La2 Mg1 O4 [No. 139], +2.25% [110]/[001] shear strain
functional: PBEsol
average electron effective mass: 0.55 m_0

pyrite-type PdSe2
functional: PET-MAD-S 1.6 (machine-learned potential)
formation energy: -0.29 eV per atom

Co1 Hf2 Ni3 Si4 [No. 21]
functional: PBE
density of states within about 0.2 eV of the Fermi energy: 0.543 states/eV per atom
DOS spin polarization near EF: 2.84 %
maximum spin magnetic moment on a single atom: 0.594 μB

Co1 Fe3 Ni8 [No. 47], (001) biaxial strain, ε = -2.4%
functional: PBEsol
maximum first-shell bond length around cobalt: 2.471 Å
strain component in the direction normal to (001): 2.707 %

orthorhombic tridymite (SiO2) [C2221]
functional: PBEsol
unit-cell parameter a: 5.003 Å
lattice parameter b: 8.868 Å
unit cell dimension c: 8.325 Å
ρ_calc: 2.161 g/cm3
average nearest-neighbor distance: 1.615 Å
experiment: a = 5.034, b = 8.755, c = 8.212 Å (diffraction, on the paper's own axes), density = 2.26 g/cm³ (α-tridymite, natural mineral)

Ga2 Mg1 Sb2 [No. 166]
functional: r2SCAN
remark: doubtful: it includes the strain energy of another functional's geometry
formation energy: -0.19 eV per atom

Al1 In1 O3 [No. 221]
functional: r²SCAN+rVV10
incompressibility: 210 GPa

WSe3 [Pm-3m]
functional: r2SCAN
volume: 29.5 A^3/atom